Calculations on L12 Pt$_3$Pb (No. 221) with DFT (PBE) yield a formation enthalpy of -0.1 eV/atom.
With HSE06 hybrid DFT, we obtain for NaP$_2$N$_3$F$_2$ (No. 143) a formation enthalpy of -1.3 eV/atom.
Calculations on C$_6$O$_2$Cl$_4$ (No. 14) with r2SCAN+D4 yield a formation enthalpy of -0.2 eV/atom. In experiments on C6O2Cl4 (P21/c), the formation enthalpy is -298 kJ/mol (quoted from the NIST WebBook).
With r2SCAN meta-GGA, we obtain for Rb2TlGaTe4 (I-42m) a formation enthalpy of -0.8 eV/atom.
With DFT (PBE), we obtain for KPt$_2$Te$_3$ (No. 166) a formation enthalpy of -0.6 eV/atom.
Calculations on RbPS$_3$ (No. 19) with HSEsol yield a formation enthalpy of -0.8 eV/atom.
With DFT (PBE), we obtain for HfGa$_4$ (No. 12) (nonmagnetic calculation) a formation enthalpy of -0.3 eV/atom.
With r2SCAN meta-GGA, we obtain for Th$_4$Pa$_3$Ru$_3$ (No. 186) a formation enthalpy of -0.4 eV/atom.
With r2SCAN+U, we obtain for CoZrBr$_6$ (No. 163) a formation enthalpy of -1.3 eV/atom.
Calculations on CeNi$_2$Sn$_2$ (No. 139) with r2SCAN meta-GGA yield a formation enthalpy of -0.5 eV/atom.
With r2SCAN+rVV10, we obtain for Na$_2$ReCl$_6$ (No. 162) a formation enthalpy of -1.5 eV/atom.
Calculations on B4H4S6 (P1) with r2SCAN+D4 yield a formation enthalpy of -0.3 eV/atom.